With vdW-DF-C09, we obtain for PdCo₃GeSi₃ in R3 ((0001)-plane biaxial strain: +2%) a DOS within ~0.2 eV of E_F of 0.439 states/eV per atom.
Calculations on K₂AgVTe₄ in Fddd with AM05 yield a harmonic average of the effective mass of holes over crystal directions of 0.806 m0.
With r²SCANh, we obtain for chalcopyrite ZnSnAs₂ (under 3 GPa pressure) a calculated E_gap of 0.8 eV. When ZnSnAs2 (I-42d) at ambient pressure is measured, the band gap is 0.7 eV (polycrystal, thermal gap from Arrhenius slope of high-temperature conductivity).
With DFT-PBEsol, we obtain for Ti₂Nb₂CN₃ in Pmmm a calculated E_gap of 0.0 eV.
With DFT-PBE, we obtain for TiTaC2 in R-3m a DOS within ~0.2 eV of E_F of 0.296 states/eV per atom and a mean Fermi velocity ⟨v_F⟩ of 6.751 10⁵ m/s.
With GW (G₀W₀@PBEsol), we obtain for Cu₂InScO₄ in P-3m1 a calculated direct band gap of 2.289 eV.
With PBE+D3(BJ), we obtain for In₂Ga₂SSe₃ in P3m1 ((0001)-plane biaxial strain: -1%) a strain energy of 1.512 meV/atom and an avg. in-plane stress (+ = tension) of -0.953 GPa.
Calculations on In3GaAs3Bi in Amm2 with PW91 yield a calculated E_gap of 0.0 eV.
Calculations on MgZn2O3 in Cm (+2% biaxial strain in the (010) plane) with WC yield a calculated direct band gap of 1.158 eV. Experimentally, MgZn2O3 (alloy, P63mc) has a band gap of 3.99 eV (film, optical transmission).
With MACE-MPA-0 (machine-learned potential), we obtain for HfTiSiGeO8 in I-4m2 a lowest q = 0 optical phonon frequency ν_opt (minus sign if imaginary) of 70.16 1/cm.
With PBE+D3(BJ), we obtain for ordered GaTe₀.₂₅Se₀.₇₅ in P3m1 (under 4 GPa pressure) an a of 3.770 Å, a lattice constant c of 30.60 Å, a ρ of 5.673 g cm⁻³, a mean distance to the closest neighbouring atom of 2.451 Å, a shortest Se–neighbor distance in the first coordination shell of 2.463 Å and a first-shell Se bond distance (max.) of 2.470 Å.
Calculations on Zr₃SiO₈ in Pmm2 with revPBE yield a calculated E_gap of 2.7 eV.
Calculations on Cu₂NiSn in Amm2 ((001)-plane biaxial strain: +2%) with PET-OMat-S (machine-learned potential) yield a volume per atom of 14 A^3/atom. In the lab, unstrained Cu2NiSn (Fm-3m) shows a volume of 13.26 Å³/atom (diffraction).
With DFT-PBE, we obtain for Fe6PtCo in P4/mmm (-3% biaxial strain in the (110) plane) a magnetic moment per atom of 2.3 μ_B/atom.
Calculations on ordered Si₀.₅Ge₀.₅ in Pmma (+1.2% [001] uniaxial strain) with DFT-PBE yield a strain energy of 0.996 meV/atom and a uniaxial tensile stress (negative in compression) of 1.268 GPa.
With DFT-PBE, we obtain for GeZnO₂ in P-4m2 a ρ of 4.875 g cm⁻³, a mean distance to the closest neighbouring atom of 2.070 Å, an a of 3.439 Å, a lattice constant c of 4.897 Å and a mean distance d_avg of the 4 nearest atoms from the Ge site of 2.203 Å.